First-principles data

We ran SCAN on MgY3N [#221] (biaxially strained by +1.5% in the (001) plane) and found that its volume is 23 Å³ per atom.
We ran DFT-r2SCAN on CoPt4Cd [P4/mmm] and found that its volume is 15 Å³ per atom.
We ran optB88-vdW on CaHf2Ir2 [I4/mmm] and found that its volume is 22 Å³ per atom.
When V5Ni [#10] (biaxially strained by +1.5% in the (001) plane) is calculated with MEAM (force field), the volume is 13 Å³ per atom.
We ran DFT-r2SCAN on In2Al2NP3 [#38] (biaxially strained by -3% in the (001) plane) and found that its volume is 19 Å³ per atom.
We ran mBEEF on La3Al [#221] and found that its volume is 30 Å³ per atom.
We ran Stillinger-Weber (force field) on ordered Cd0.5Hg0.25Zn0.25Se0.75S0.25 [#25] and found that its volume is 26 Å³ per atom.
In the lab, PbO2 (P42/mnm) at ambient pressure shows a volume of 13.88 Å³/atom (diffraction). When plumbic oxide [#58] (4.5 GPa) is calculated with DFT (LDA), the volume is 13 Å³ per atom.
Experimentally, unstrained AlN (P63mc) has a volume of 10.43 Å³/atom (diffraction). We ran PET-OMAD-S+D3(BJ) (machine-learned potential) on rock-salt aluminium nitride (biaxially strained by -1% in the (111) plane) and found that its volume is 8 Å³ per atom.
We ran DFT-r2SCAN on MgY2Ag [#99] and found that its volume is 26 Å³ per atom.
Measurements on unstrained TiPt3 (Pm-3m) find a volume of 14.80 Å³/atom (diffraction). We ran EAM (force field) on L12 TiPt3 [#221] (uniaxially strained by +1% along [111]) and found that its volume is 16 Å³ per atom.
We ran PET-MAD-S 1.6 (machine-learned potential) on AuIn3 [#25] and found that its volume is 24 Å³ per atom.
We ran SevenNet-l3i5 (machine-learned potential) on beryllium telluride [#136] (uniaxially strained by +2% along [110]) and found that its volume is 24 Å³ per atom.
We ran vdW-DF on ordered BaHf0.5Ti0.5RhP2 [#21] and found that its volume is 23 Å³ per atom.
We ran PET-OMAD-S+D3(BJ) (machine-learned potential) on YZnSbS [#166] and found that its volume is 23 Å³ per atom.
We ran DFT-HSE06 on GdCo3Pt2 [#191] and found that its volume is 17 Å³ per atom.
We ran DFT-PBEsol on BeCd2S2Se [#119] and found that its volume is 22 Å³ per atom.
We ran DFT (LDA) on NaAlHfPbO6 [#146] and found that its volume is 11 Å³ per atom.
We ran DFT-PBEsol on Ba2SrAg [#99] and found that its volume is 43 Å³ per atom.
When K3Cu3As2 [#166] is calculated with DFT-HSE06, the volume is 25 Å³ per atom.
Experiment gives Ti6BSi2 (P-62m) a volume of 14.86 Å³/atom (diffraction). When Ti6BSi2 [#189] is calculated with r²SCAN+rVV10, the volume is 14 Å³ per atom.
When Sc4Ir3 [#166] is calculated with DFT-PBEsol, the volume is 18 Å³ per atom.
Measurements on AuSn (P63/mmc) find a volume of 22.35 Å³/atom (diffraction). When delta-AuSn [#194] is calculated with DFT-PBEsol, the volume is 23 Å³ per atom.
When ordered In0.25Ga0.5Al0.25As [#121] is calculated with DFT (LDA), the volume is 23 Å³ per atom.
We ran DFT-PBEsol on CaCo2SiGe [#107] and found that its volume is 15 Å³ per atom.
We ran r²SCAN+D3(BJ)-ATM on CsNa2F3 [Immm] and found that its volume is 17 Å³ per atom.
We ran DFT-PBEsol on Mn2Co3Ga [#65] and found that its volume is 11 Å³ per atom.
We ran DFT-PBEsol on Rh5Ni [#123] (uniaxially strained by -1% along [001]) and found that its volume is 13 Å³ per atom.
We ran DFT-PBEsol on Zn2Ga2O5 [R3m] and found that its volume is 11 Å³ per atom.
We ran optB88-vdW on CrFe2Pd2 [I4/mmm] (remark: doubtful) and found that its volume is 13 Å³ per atom.
When Li2HgSiSe2Te2 [#42] is calculated with DFT-HSE06, the volume is 27 Å³ per atom.
We ran PET-MAD-S 1.6 (machine-learned potential) on CsZnTlF4 [#107] and found that its volume is 18 Å³ per atom.